At the PET-OMAD-S (machine-learned potential) level, Y₃TlZnP₄ (#215) shows a lowest optical phonon at the zone centre (negative if imaginary) of 54.65 cm⁻¹.
At the MACE-MPA-0 (machine-learned potential) level, LiFeN (#186) (-1.5% [0001] uniaxial strain) (remark: doubtful: it relaxed to a cell whose proportions differ from the given one's by over 8%) shows a lowest optical phonon at the zone centre (negative if imaginary) of 44.93 cm⁻¹.
According to PET-MAD-S 1.6 (machine-learned potential), rutile SnO₂ (#136) ((110) biaxial strain, ε∥ = +2.4%, ε⊥ = 0) has a lowest optical phonon at the zone centre (negative if imaginary) of 139.3 cm⁻¹.
According to DFT-r2SCAN, a two-dimensional crystal of BiInSe₃ has a lowest optical phonon at the zone centre (negative if imaginary) of 28.24 cm⁻¹.
According to MACE-MPA-0 (machine-learned potential), RuNi₃Ge₂Si₂ (#6) has a lowest optical phonon at the zone centre (negative if imaginary) of 110.4 cm⁻¹.
At the PET-OMAD-S (machine-learned potential) level, α-Zr (#194) (+1% [0001] uniaxial strain) shows a lowest optical phonon at the zone centre (negative if imaginary) of 65.80 cm⁻¹.
At the DFT-PBE level, LiCNS (#186) shows a lowest optical phonon at the zone centre (negative if imaginary) of 30.61 cm⁻¹.
According to PET-OMat-S (machine-learned potential), LaLuO3 (P3m1) (+0.75% uniaxial strain along [11-20]) has a lowest optical phonon at the zone centre (negative if imaginary) of 92.56 cm⁻¹.
According to DFT-PBEsol, K2NaAlF6 (Fm-3m) (-0.75% biaxial strain in the (111) plane) has a lowest optical phonon at the zone centre (negative if imaginary) of 37.29 cm⁻¹, a mean electronic relative permittivity of 2.030, a long-wavelength refractive index (mean over directions) of 1.425 and a birefringence (extraordinary less ordinary index) of 0.000. Experimentally, unstrained K2NaAlF6 (Fm-3m) has a refractive index of 1.376 (at 589 nm).
According to CHGNet 0.3.0 (machine-learned potential), LuPb₂NbO₆ (#123) has a lowest optical phonon at the zone centre (negative if imaginary) of -310.7 cm⁻¹.
At the MACE-MPA-0 (machine-learned potential) level, PbGeSi₂N₄O₂ (#1) shows a lowest optical phonon at the zone centre (negative if imaginary) of 100.2 cm⁻¹.
At the DFT-PBE level, Pb₂BiTaO₆ (#123) shows a lowest optical phonon at the zone centre (negative if imaginary) of -251.5 cm⁻¹.
At the SevenNet-l3i5 (machine-learned potential) level, InGa₂Al₃P₆ (#8) shows a lowest optical phonon at the zone centre (negative if imaginary) of 76.42 cm⁻¹.
At the DFT-PBEsol level, VNbC₂ (#187) shows a lowest optical phonon at the zone centre (negative if imaginary) of 209.5 cm⁻¹.
At the DFT (LDA) level, MgCdZn2O4 (Pmm2) (-3% biaxial strain in the (100) plane) shows a lowest optical phonon at the zone centre (negative if imaginary) of 69.96 cm⁻¹.
At the PET-OMat-S (machine-learned potential) level, Ta₂W₃CN₄ (#156) shows a lowest optical phonon at the zone centre (negative if imaginary) of 65.08 cm⁻¹.
According to DFT-PBEsol, ordered Mg₀.₂₅Zn₀.₇₅O (#156) has a lowest optical phonon at the zone centre (negative if imaginary) of 70.83 cm⁻¹.
At the PET-OMat-S (machine-learned potential) level, Cd₃SSeTe (#156) shows a lowest optical phonon at the zone centre (negative if imaginary) of 21.21 cm⁻¹.
At the MACE-MPA-0 (machine-learned potential) level, Ga₂Al₄PAs₅ (#8) shows a lowest optical phonon at the zone centre (negative if imaginary) of 72.65 cm⁻¹.
According to DFT-PBE, ordered K₀.₅Rb₀.₅Au (#225) (-1.6% (001) biaxial strain) has a lowest optical phonon at the zone centre (negative if imaginary) of 30.61 cm⁻¹.
According to DFT-PBEsol, BaAg₂O₂ (#141) (in the SrAg₂O₂ lattice) has a lowest optical phonon at the zone centre (negative if imaginary) of 19.69 cm⁻¹.
According to DFT-r2SCAN, PbSi₇C₈ (#156) (external pressure of 10 GPa) has a lowest optical phonon at the zone centre (negative if imaginary) of 61.72 cm⁻¹.
At the MACE-MPA-0 (machine-learned potential) level, Sc₂PbSnO₆ (#31) shows a lowest optical phonon at the zone centre (negative if imaginary) of 64.12 cm⁻¹.
According to PBE+D3(BJ), AsSbSeTe₂ (#160) has a lowest optical phonon at the zone centre (negative if imaginary) of 51.24 cm⁻¹.